Simulation summary

## Na2BePbP2 [P3m1]
r2SCAN+D3(BJ) results
cell volume per atom: 21 Å³ per atom

## BAlN2 [Pca2_1], +3% biaxial strain in the (001) plane
r2SCAN meta-GGA results
hole conductivity effective mass (directional harmonic mean): 0.674 m_0
ΔE vs. the undeformed cell: 24.64 meV per atom
mean biaxial stress (tension positive): 16.16 GPa

## CaNi2GeSi [P4/nmm], on the lattice of CaPt2GeSi
HSE06 hybrid DFT results
incompressibility: 28 GPa

## wolframite-type iron tungstate
r2SCAN meta-GGA results
cell volume per atom: 11 Å³ per atom
experiment: volume = 11.13 Å³/atom (diffraction)